compound; space group; method; V/N [Å^3/atom]; lab value
Hg₂SeTe; Pmn2₁; PET-OMat-S (machine-learned potential); 33.8; -
LaPdCuSn₂; P2₁/m; DFT (r2SCAN); 22.1; -
Y₃Cu₂Pd₂Ga₄; Cm; PET-MAD-S 1.6 (machine-learned potential); 18.3; -
Ba2Mg4SbAsBi2; Cm; hybrid DFT (HSE06); 31.8; -
baddeleyite-type scandium oxide fluoride; -; PET-OMat-S (machine-learned potential); 11.8; volume = 11.46 Å³/atom (diffraction)
Ca4MnHgO6; C2/m; DFT (PBEsol); 13.1; -
K₄Cu₂SbBi; Amm2; PBEsol+U; 32.4; -
La₃PdPtGe₄; Cm; DFT (PBEsol); 22.4; -
MgYCu; P-62m; HSEsol; 21.1; -
tin(IV) sulfide; Fd-3m; DFT (r2SCAN); 23.7; -
TaWMo; I4mm; DFT (r2SCAN); 16.4; -
RbIrTe₂; R-3m; DFT (r2SCAN); 29.5; -
MnFeCo2Ni6; P21/m; DFT (PBEsol); 10.7; -
PbSnS₂; C2/m; MACE-MPA-0 (machine-learned potential); 26.2; -
Ag7Au2Cu; Pm; PET-OMat-S (machine-learned potential); 17.3; -
Zr2CoPt; Pmc21; MACE-MPA-0 (machine-learned potential); 18.0; -